- MgZn2O3 in #156, (11-20) surface plane, thickness t = 8.2 Å: rigid-ion Morse (force field) surface energy 1.28 J/m²
- Zr3CN2 in #164, N_{i}^×, 36 atoms per supercell, pure elements as reference: AM05 (remark: doubtful: it includes the strain energy of another functional's geometry) formation energy 2.37 eV
- Ta2V3Si in #194: PBE formation energy -0.34 eV per atom
- rhombohedral GeTe, V_{Te}^×, +1.6% biaxial (0001) strain, 32-atom supercell, Ge-rich conditions: PBE (remark: doubtful: it includes the strain energy of another functional's geometry) formation energy 1.40 eV
- wurtzite BeO: HSE06@PBE computed widest gap near the Fermi level 9.511 eV, computed gap between filled and empty levels 9.511 eV; vs lab value: band gap 10.6 eV (wurtzite)
- ordered In0.5Ga0.5N in #156, In_{Ga}^×, 36 atoms per supercell, pure elements as reference: PET-OMat-S (machine-learned potential) formation energy 0.86 eV
- ordered HfS1.8Se0.2 in #156, Se_{S}^× (site 9 of 9), simulation box of 45 atoms: HSE06@PBE computed widest gap near the Fermi level 1.222 eV, computed gap between filled and empty levels 1.222 eV
- beta-Sn3N4: PET-OMat-S (machine-learned potential) lowest optical phonon at the zone centre (negative if imaginary) -148.7 cm⁻¹
- SnSi4C3Ge2 in P3m1: PBEsol (remark: without LO-TO splitting) highest zone-center phonon 761 cm⁻¹
- shandite-type Ni3In2S2, Al_{In} (6-fold site), sublattice concentration 1/8: MACE-MPA-0 (machine-learned potential) substitution energy -0.07 eV
- Ga5AlP5As in Pm: LDA lattice constant a 6.660 Å, lattice constant b 3.846 Å, lattice constant c 9.419 Å, β of the conventional cell 90.00 °
- Li3NbTe2S2 in #35: GW (G0W0 from PBE) computed band gap 3.43 eV
- Ni2Cu3 in #166, (10-11) surface plane, thickness t = 4.3 Å: r²SCAN density of states within about 0.2 eV of the Fermi level 1.035 states/eV per atom
- AgSb2AlSe5 in #156, isolated sheet, 1-layer: r²SCAN+rVV10 density of states within about 0.2 eV of the Fermi level 0.229 states/eV per atom
- TiAl3C3 in #194, As_{C} (3-fold site), sublattice concentration 1/18: PBE lattice constant a 3.346 Å, lattice constant c 16.53 Å, mean distance from the doped site to its 3 nearest neighbours 2.425 Å, change in volume per atom 3.357 %
- MoN in #194, V_{Mo}^× (site 1 of 2), supercell size: 32 atoms, chemical potential limit: N-rich: TPSS (remark: doubtful: it includes the strain energy of another functional's geometry) formation energy 0.08 eV
- NbW2Si6 in #12, (001) surface plane, thickness t = 18.1 Å: PBE mean distance to the nearest neighbour 2.584 Å, distance between the film's outermost nuclei 17.24 Å, shortest distance between two atoms 2.464 Å
- BaSrZrTiO6 in F-43m: PBE+U electron effective mass 0.62 electron masses
- trigonal Te in P3121, (0001) surface, 9.9 Å film: PBE distance between the film's outermost nuclei 7.170 Å
- GeSi5 in #156: PBE volume 21.0 Å³ per atom
- HfSn2SSe5 in #8: r²SCAN+D3(BJ) volume 25.7 Å³ per atom
- Cd6SSe5 in #156, S_{Se}^× (site 3 of 5), 36 atoms per supercell, pure elements as reference: PBEsol formation energy -0.11 eV
- tetragonal FeTe in P4/nmm, neutral Fe vacancy, 32-atom cell, Te-rich: rev-vdW-DF2 formation energy 0.53 eV
- GaSbTe3 in #160, isolated sheet, 3 layers thick: PBE+D3(BJ) computed band gap 0.00 eV